Computed values

1. RhNaS₂ (R3m): r²SCAN mean electron effective mass 0.38 m_e
2. B₃AsSb₂ (Cm): PBEsol density 5.883 g/cm³, mean distance to the nearest neighbour 2.055 Å, lattice constant a 6.655 Å, lattice constant b 3.744 Å, lattice constant c 8.001 Å, β of the conventional cell 96.52 °
3. C₇H₅NO₅ (P1̄), (001) biaxial strain, ε = -0.75%: N12 calculated smallest direct gap 2.498 eV
4. Cu2CdSnTe4 (Pmm2): PET-MAD-S 1.6 (machine-learned potential) (remark: without LO-TO splitting) highest zone-center phonon frequency 185 cm-1; vs experimental value: Cu2CdSnTe4 (I-42m): highest zone-centre phonon = 196 cm⁻¹ (powder, Raman)
5. RuMo (P3̄m1): PBEsol volume 14 Å³/atom
6. Mo4Rh8Co3Ir (Cm): MACE-MPA-0 (machine-learned potential) volume 14 Å³/atom
7. B2 ZrCu, +4.5% [111] uniaxial strain: MEAM (force field) volume 18 Å³/atom
8. CO₂ (P4₂/mnm), external pressure of 1 GPa: PBEsol+D3 mean electron effective mass 1.12 m_e
9. Pb (I4/mmm): PBEsol+SOC density of states within about 0.2 eV of the Fermi level 0.557 states/eV per atom, mean Fermi velocity 12.61 10⁵ m/s
10. SnHf₂C MAX phase: r²SCAN density of states within about 0.2 eV of the Fermi level 0.353 states/eV per atom
11. AuAg₃Ti₃ (Cmmm), (010) biaxial strain, ε = -1.6%: PET-OMat-S (machine-learned potential) energy relative to the unstrained cell 4.530 meV/atom, mean in-plane stress, positive in tension -2.552 GPa
12. C40 TaSi₂, +2% [112̄0] uniaxial strain, lateral dimensions fixed: MACE-MPA-0 (machine-learned potential) energy relative to the unstrained cell 8.053 meV/atom, uniaxial stress, positive in tension 8.749 GPa
13. Fe₃MnHf₂ (R3̄m): PBEsol net magnetic moment 0.9 μB/atom
14. ScBiS3 (R3c), -1% biaxial strain in the (0001) plane: r²SCAN (remark: doubtful: two programs disagree under PBEsol) hole mass (harmonic mean over directions) 0.983 m_e
15. Ga₇Ag₂LaCa₂ (R3̄m): SevenNet-0 (machine-learned potential) bulk modulus 59 GPa
16. VPbO₃ (P2₁/m): PBEsol elastic Debye temperature 297.6 K
17. SnCa₄GeS₆ (C2/m): PBEsol (remark: doubtful) mean electron effective mass 0.19 m_e
18. Ca2Ag7AuP4 (Pm), -2.4% biaxial strain in the (001) plane: r²SCAN volume 18 Å³/atom
19. In₂Rh₄CaBa (P2/m), (001) biaxial strain, ε = +2.4%: r²SCAN density of states within about 0.2 eV of the Fermi level 0.718 states/eV per atom, energy relative to the unstrained cell 8.450 meV/atom, mean in-plane stress, positive in tension 2.312 GPa
20. B2CO (I-42d): mBEEF mean electron effective mass 0.44 m_e
21. L11 AgSbTe₂: OFR2 volume 27 Å³/atom; vs experimental value: AgSbTe2 (P4/mmm): volume = 27.91 Å³/atom (293 K, diffraction)
22. GdBiSO2 (Cm): PBEsol lattice constant a 8.581 Å, lattice constant b 10.91 Å, lattice constant c 4.250 Å, density 7.204 g/cm³, mean distance to the nearest neighbour 2.313 Å, β of the conventional cell 94.20 °
23. Bi₃Ba₆Se₂ (I4/mmm): AM05 (remark: doubtful: it includes the strain energy of another functional's geometry) formation energy -1.1 eV/atom
24. Al₂AuPtLa (P4/nmm), in the LaPtAuGa₂ lattice: PBEsol mean distance to the nearest neighbour 2.674 Å, mean distance from the Al site to its first shell of neighbours 2.556 Å